Simulation summary

Crystal & Space group & Case & Theory & Remark & Result & observed \\
\hline
molybdenum phosphide MoP$_{2}$ & Cmc2$_{1}$ & - & HSE06 & - & volume 14 Å³ per atom & - \\
Hf-Pd-Ag-Cd compound HfPdAgCd & F$\bar{4}$3m & - & r2SCAN & - & density 11.69 g/cm³; mean distance to the nearest neighbour 2.857 Å; lattice constant a 6.597 Å; mean distance from the Cd site to its 8 nearest neighbours 2.857 Å & - \\
Ni-Cu-Ga-Al compound NiCuGaAl & F$\bar{4}$3m & - & PBEsol & - & bulk modulus 154 GPa & - \\
Ta-Nb-Ag-Ni compound TaNbAgNi & P4mm & - & OFR2 & - & volume 16 Å³ per atom & - \\
MgMoRh2 & P4/mmm & - & PBEsol & - & elastic constant C33 220.2 GPa; elastic constant C44 121.7 GPa; Drude plasma energy (mean over directions) 6.362 eV; Drude plasma energy (in the basal plane) 6.230 eV; Drude plasma energy (along c) 6.619 eV; resistivity times mean free path, ρλ (mean over directions) 7.344 10⁻¹⁶ Ω m² & - \\
BaSiF & R$\bar{3}$m & - & r2SCAN+rVV10 & doubtful: it includes the strain energy of another functional's geometry & energy of formation -2.3 eV per atom & - \\
yttrium scandium aluminum nitride Y$_{2}$Sc$_{2}$AlN$_{5}$ & Immm & - & HLE16 & - & hole mass (harmonic mean over directions) 0.427 m_e & - \\
GaAlB$_{3}$N$_{5}$ & R3m & 10 GPa & HSE06 & - & computed smallest direct gap 4.892 eV & - \\
Cd$_{2}$SnGeP$_{4}$ & I$\bar{4}$ & - & SCAN0 & - & computed smallest direct gap 2.326 eV & - \\
AgGaC$_{4}$N$_{4}$ & P$\bar{4}$3m & - & vdW-DF3-opt2 & - & computed smallest direct gap 4.092 eV & - \\
Zr$_{3}$TeS$_{3}$Se$_{2}$ & Cm & - & LDA & - & density of states within about 0.4 eV of the Fermi level 0.213 states/eV per atom; energy of mixing from Zr3S4Se2 and Zr3Te4Se2 in the Cm structure 11.13 meV/atom & - \\
actinium potassium selenide AcKSe$_{2}$ & R$\bar{3}$m & -3% equibiaxial strain in (0001) & r2SCAN+D3(BJ) & - & volume 33 Å³ per atom & - \\
CdMgSSe & Pmn2$_{1}$ & - & HSE06 & - & computed band gap 2.9 eV & - \\
CaCrOSe & Pmn21 & - & HISS & - & largest spin moment on one atom 3.099 μB & - \\
niobium vanadium sulfide NbV$_{2}$S$_{3}$ & R32 & - & PBEsol & - & volume 14 Å³ per atom & - \\
MgGeO$_{3}$ & C2/m & - & optB86b-vdW & doubtful: it includes the strain energy of another functional's geometry & energy of formation -2.4 eV per atom & MgGeO3 (phase not stated): formation enthalpy -1208.3 kJ/mol (298 K) \\
barium titanium sulfide BaTiS$_{3}$ & C2/m & lattice parameters set to BaHfS$_{3}$ values & HSE06 & - & computed band gap 0.9 eV & unstrained BaTiS3 (quasi-1D hexagonal, P63cm): band gap 0.28 eV (optical absorption) \\
zinc-blende GaSb & F-43m & - & HSE06 & - & volume 29 Å³ per atom & - \\
Mn3CrAl2B4 & Cm & - & r2SCAN & doubtful & energy of formation -0.4 eV per atom & - \\
CsCl-type LiAu & Pm-3m & 1 + 1 superlattice & vdW-DF2 & - & volume 17 Å³ per atom & - \\
Zn$_{4}$S$_{2}$SeTe & Pm & uniaxially strained by -1.6% along [100] & Stillinger-Weber (force field) & - & volume 23 Å³ per atom & - \\
Mn-Co-Ru-Bi compound Mn$_{3}$CoRu$_{5}$Bi$_{3}$ & Imm2 & - & HSE06 & - & net moment 1.2 μB per atom & - \\
A-type La$_{2}$O$_{3}$ & - & uniaxially strained by +1.5% along [11$\bar{2}$0] & r2SCAN & - & computed smallest direct gap 4.347 eV & La2O3 (C-form, Ia-3): optical gap 5.6 eV (film, onset of strong absorption, UV absorption edge) \\
lutetium vanadium oxide LuVO$_{4}$ & I4$_{1}$/a & lattice parameters set to ScVO$_{4}$ values & DD-r2SCANH & - & computed band gap 4.8 eV & unstrained LuVO4 (I41/amd): band gap 3.8 eV (single crystal) \\